Q: What does rVV10 give for As₂O₅ (space group P2₁2₁2₁)?
A: The atomic volume is 12.8 A^3/atom.
Experimentally, it has a volume of 12.07 Å³/atom (diffraction).

Task: estimate the rVV10 result for fcc Ca (space group Fm3̄m).
Answer: a 5.453 Å
Experimentally, Ca (Fm-3m) has a = 5.57 Å.